Calculated properties

DFT-PBEsol gives MnCu$_2$SiSe$_4$ in I-42m, #121 (+1.6% biaxial strain parallel to (001), zero out-of-plane strain) a net magnetization of 0.62 μB per atom.
DFT-HSE06 predicts that ZnCoEr in Imma, #74 has a net magnetization of 1.61 μB per atom.
DFT (LDA) predicts that V2Pd5Pt in I4/mmm (remark: not the ground state) has a net magnetization of 0.29 μB per atom.
LDA+U predicts that UAg$_3$O$_4$ in I4/mmm, #139 has a net magnetization of 0.13 μB per atom.
vdW-DF2 gives CrF$_4$ in P2$_1$/c, #14 a net magnetization of 0.40 μB per atom.
DFT-r2SCAN predicts that Fr2CuCl5 in P4/mmm has a net magnetization of 0.15 μB per atom.
optB86b-vdW predicts that MoNbSeTe$_3$ in P3m1, #156 (-1.5% equibiaxial strain in (0001)) (remark: doubtful: a missing or small moment may come from starting with too little spin, or none) has a net magnetization of 0.00 μB per atom.
GAM predicts that ScCu$_2$CrN in P4/mmm, #123 (remark: doubtful: a reported test of magnetic order or of stability may not show what is said of it) has a net magnetization of 0.59 μB per atom.
PBEsol+SOC gives Bi$_2$ErLi$_3$ in P-3m1, #164 a net magnetization of 0.40 μB per atom.
r2SCAN-L predicts that Ni$_2$Ca$_3$O$_5$ in Immm, #71 has a net magnetization of 0.03 μB per atom.
DFT-r2SCAN gives RhMn$_2$B$_2$ in Cmmm, #65 a net magnetization of 1.33 μB per atom.
rVV10 predicts that TiV$_2$S$_5$Te in P3m1, #156 has a net magnetization of 0.18 μB per atom.
LDA (VWN) predicts that NiTaP in P6$_3$/mmc, #194 (lattice parameters set to HfNiP values) has a net magnetization of 0.00 μB per atom.
DFT (LDA) predicts that CoCrTa$_2$ in Fm-3m, #225 (lattice parameters set to Ta$_2$CrRu values) has a net magnetization of 0.26 μB per atom.
DFT-HSE06 gives InPdTi in Cmcm, #63 (lattice parameters set to HfPdIn values) a net magnetization of 0.29 μB per atom.
DFT-PBEsol gives Pt$_4$CrHf in Pmmm, #47 (lattice parameters set to HfMoPt$_4$ values) a net magnetization of 0.34 μB per atom.
DFT-PBEsol gives BiRu$_2$Mn in Immm, #71 a net magnetization of 1.01 μB per atom.
vdW-DF-cx gives MnCd$_2$S$_3$ in P6$_3$mc, #186 (lattice parameters set to Cd$_2$ZnS$_3$ values) a net magnetization of 0.83 μB per atom.
SCAN+rVV10 predicts that GdSiO in C2/m, #12 has a net magnetization of 0.00 μB per atom.
mBEEF predicts that Cu2GaFeTe4 in I-4 has a net magnetization of 0.42 μB per atom.
rMS-RPBEl gives D03 Fe$_3$Si a net magnetization of 1.26 μB per atom. In experiments on it, the saturation moment per atom is 1.2 μB (DO3, extrapolated to 0 K).
LDA+U gives GdNbO4 in I41/amd a net magnetization of 1.17 μB per atom.
DFT-HSE06 predicts that CrC in Fm-3m, #225 has a net magnetization of 1.00 μB per atom.
r2SCAN+rVV10 gives ScSbNi2O6 in R3 (-0.5% biaxial strain in the (11-20) plane) (remark: not the ground state) a net magnetization of 0.40 μB per atom.
DFT-r2SCAN predicts that NaTbO2 in I41/amd (+1% biaxial strain in the (001) plane, other dimensions held) has a net magnetization of 1.50 μB per atom.
MGGAC gives 1T-VSe$_2$ a net magnetization of 0.35 μB per atom.
DFT-HSE06 gives InCoSc$_2$ in P4/mmm, #123 (-1% equibiaxial strain in (100)) a net magnetization of 0.29 μB per atom.
DFT-HSE06 gives GaZnMn$_2$Ge$_2$ in Cmcm, #63 a net magnetization of 1.34 μB per atom.
DFT-r2SCAN predicts that CuAu-type PtNi has a net magnetization of 0.63 μB per atom. In experiments on Ni0.5Pt0.5 (alloy, Fm-3m), the saturation moment per atom is 0.22 μB (average moment per atom).
B3LYP gives GdSeF in P4/nmm, #129 (lattice parameters set to GdSF values) a net magnetization of 2.33 μB per atom.
DFT-PBEsol gives PtMnF$_6$ in R-3, #148 (+1% axial strain in the [11-20] direction) a net magnetization of 0.00 μB per atom.
TPSS gives B2 CoZr (remark: not the ground state) a net magnetization of 0.49 μB per atom.